Simulation summary

rock-salt titanium carbide by DFT-PBEsol → atomic volume 10 A^3/atom; vs lab value: volume 10.13 Å³/atom (diffraction)